Calculated properties

Within SevenNet-0 (machine-learned potential), Pb2ZrTiO6 (space group P4/mmm) is found to have a volume of 13.7 Å3/atom.
InGaAl2Sb4 (space group P-4m2) (+2% uniaxial strain along [110]) was studied in PET-OMAD-S+D3(BJ) (machine-learned potential), where its volume equals 29.4 Å3/atom.
Experiment gives TiO2 (P42/mnm) a volume of 10.39 Å³/atom (300 K, diffraction). cubic TiO2 (space group Fd-3m) was studied in MACE-MPA-0 (machine-learned potential), where its volume equals 24.9 Å3/atom.
Within MACE-MPA-0 (machine-learned potential), tetragonal HfTa2C3 (space group I4/mmm) is found to have a volume of 11.6 Å3/atom.
Within PBE+U, orthorhombic FeZn2V2O8 (space group Cmce) is found to have a volume of 11.8 Å3/atom.
orthorhombic LaBiAl2O6 (space group Imm2) was studied in MACE-MPA-0 (machine-learned potential), where its volume equals 11.4 Å3/atom.
Within PBE, tetragonal Fe2Co3Ag3 (space group P4mm) (-1.2% axial strain in the [100] direction) is found to have a volume of 13.9 Å3/atom.
Within r²SCAN, rhombohedral Ti4VN5 (space group R-3m) (+1.5% (11-20) biaxial strain) is found to have a volume of 9.5 Å3/atom.